When monoclinic Ga2GeTe4 (C2, monoclinic) is calculated with r²SCAN+rVV10, the theoretical least direct gap is 1.11 eV.
We ran HSE06 hybrid DFT on triclinic CaBi(PO4)Cl2 (P-1, triclinic) and found that its theoretical least direct gap is 5.64 eV.
We ran HSE06+D3 on Cu3Sn2O5 (P1) and found that its theoretical least direct gap is 2.31 eV and its density is 6.38 g/cm³.
When cubic RbNaHfTeO6 (F-43m, cubic) is calculated with HSE06 hybrid DFT, the theoretical least direct gap is 4.48 eV and the theoretical band gap with spin-orbit coupling is 4.45 eV.
When trigonal CrPoI (P-3m1, trigonal) is calculated with HSE06 hybrid DFT, the theoretical least direct gap is 1.62 eV.
When tetragonal MgBeS2 (I-42d, tetragonal) is calculated with r²SCANh, the theoretical least direct gap is 4.23 eV and the density is 2.24 g/cm³.
We ran r²SCANh on monoclinic Fe2VO5 (C2/c, monoclinic) and found that its theoretical least direct gap is 0.56 eV, its density is 4.16 g/cm³ and its energy above competing phases is 76 meV/atom.
We ran HSE06 hybrid DFT on orthorhombic RaAc2O4 (Pnma, orthorhombic) and found that its theoretical least direct gap is 4.72 eV, its density is 8.86 g/cm³ and its energy above competing phases is 7 meV/atom.
We ran r²SCAN+rVV10 on monoclinic Ge3Se7 (Cc, monoclinic) and found that its theoretical least direct gap is 1.72 eV.
We ran r²SCAN+rVV10 on SbAsSe4 (C2) and found that its theoretical least direct gap is 1.01 eV.
We ran r2SCAN meta-GGA on Ga2HfTaN5 (Pc) and found that its theoretical least direct gap is 2.00 eV.
We ran r²SCAN+rVV10 on orthorhombic InSbSe3 (Fdd2, orthorhombic) and found that its theoretical least direct gap is 0.63 eV. Experimentally, InSbSe3 (Pnma) has a band gap of 0.92 eV (optical measurement).